Task: estimate the PBEsol result for KSeO4 [P-1, triclinic] (ε_[100] = +1.5%, uniaxial).
Answer: energy difference ΔE with respect to the unstrained lattice 0.037 meV atom⁻¹ and uniaxial stress (tension positive) 0.215 GPa

Q: What does r2SCAN give for Pd2Cu2Sn [C2/m, monoclinic]?
A: The reflectance R at λ = 589 nm is 59.96 %, the real refractive index (589 nm) is 1.582, the extinction coefficient at 589 nm is 3.022, the real refractive index (193 nm) is 1.537 and the extinction coefficient at 193 nm is 1.719.

Q: What does rMS-RPBEl give for MgTi3Ru4 [R-3m, rhombohedral]?
A: The DOS within ~0.2 eV of EF is 0.677 states/eV per atom.

Task: estimate the PBEsol result for PtPd4Cu3 [Pmmm, orthorhombic].
Answer: mean atomic volume 13.5 Å^3/atom

Q: What does PBEsol give for Gd2Sc2O [P4/mmm] (at 8 GPa)?
A: The DOS within ~0.2 eV of EF is 0.883 states/eV per atom, the spin polarization ratio near the Fermi energy is -12.01 % and the highest spin moment of any atom is 6.827 μ_B.

Task: estimate the PBEsol result for Y2CoAgO6 [R-3, rhombohedral].
Answer: heat of formation -2.07 eV atom⁻¹

Task: estimate the PBE+U result for Ca3EuNi4Ge3 [Cmcm].
Answer: magnetic moment 0.64 μ_B/atom

Q: What does PBEsol give for Al7N2P5 [I-4m2]?
A: The conduction-band effective mass is 0.24 m0.

Task: estimate the optB88-vdW result for In3Ga3NP4As [P1, triclinic] (biaxially strained by +1.5% in the (010) plane) (remark: doubtful: the gap is so narrow that the bands may be crossed or inverted).
Answer: calculated bandgap 0.08 eV

Task: estimate the HSE06 result for Ag2NiAu [P4/mmm] (at 4.5 GPa).
Answer: calculated bandgap 0.00 eV

Q: What does PBEsol give for K2CaH4 [I4/mmm, tetragonal]?
A: The arithmetic mean of the Voigt and Reuss shear moduli is 14.87 GPa, the Young's modulus E in the Hill approximation is 36.20 GPa, the C11 is 47.85 GPa, the C12 is 6.71 GPa and the C13 is 9.90 GPa.

Task: estimate the PBEsol result for ordered LuTe0.5S0.5 [R3m, rhombohedral].
Answer: heat of formation -1.61 eV atom⁻¹

Task: estimate the AM05 result for Sc4AsTeSeS [Imma, orthorhombic] (ordered Imma structure with 50% unlike-atom pairs) (remark: doubtful: it includes the strain energy of another functional's geometry).
Answer: relative energy E_rel (reference: P2/m ordering) 1.043 meV atom⁻¹

Task: estimate the r2SCAN result for Tl2RhF6 [Fm-3m, cubic] (ε_[110] = -3%, uniaxial).
Answer: magnetic moment 0.11 μ_B/atom

Q: What does GLLB-SC give for BaZrO3 [P21/m] (remark: doubtful)?
A: The directional harmonic mean hole mass ⟨1/mh*⟩⁻¹ is 9.012 m0.

Q: What does PET-OMat-S (machine-learned potential) give for RuPt6Ni [P4/mmm, tetragonal]?
A: The heat of formation is -0.01 eV atom⁻¹.

Q: What does vdW-DF-cx give for CsKI2O6 [Pm, monoclinic] (biaxially strained by -0.75% in the (001) plane)?
A: The directional harmonic mean hole mass ⟨1/mh*⟩⁻¹ is 0.903 m0.

Q: What does PBEsol give for Pt5Cu [P-62m, hexagonal]?
A: The mean atomic volume is 14.6 Å^3/atom.

Q: What does SOGGA give for InB6As7 [R3, rhombohedral] (remark: without LO-TO splitting)?
A: The top zone-centre optical mode is 666 cm⁻¹.

Task: estimate the vdW-DF-C09 result for Ti3MoCo3Al [P-6m2, hexagonal].
Answer: DOS within ~0.2 eV of EF 0.985 states/eV per atom

As measured, MoO2 (P21/c) has a volume of 10.96 Å³/atom (diffraction).
Task: estimate the r2SCAN result for MoO2 [Pa-3].
Answer: mean atomic volume 10.5 Å^3/atom

Q: What does MS-B86bl give for TiTa15 [Pm-3m]?
A: The DOS within ~0.4 eV of EF is 1.368 states/eV per atom.

Task: estimate the r2SCAN result for Sc5Bi4Se [I4/m, tetragonal].
Answer: mean atomic volume 25.9 Å^3/atom

Q: What does PET-OMat-S (machine-learned potential) give for Cu4Co8Sn3Si [R-3m, rhombohedral] (at 8 gigapascals)?
A: The mean atomic volume is 12.0 Å^3/atom.